First-principles data

SrAg2Te2 (I4/mmm), Ag(Sr) (q = 0) defect, 25-atom cell, from the pure elements by DFT-PBEsol → defect formation energy 4.18 eV
Ruddlesden-Popper Sr2TiO4 (I4/mmm), Sn(Ti) defect, 1 in 5 by DD-RSH-CAM → theoretical widest gap near the Fermi level 5.392 eV, theoretical gap between filled and empty levels 5.392 eV; vs lab value: undoped Sr2TiO4 (I4/mmm): band gap = 3.52 eV (powder, 295 K, diffuse reflectance)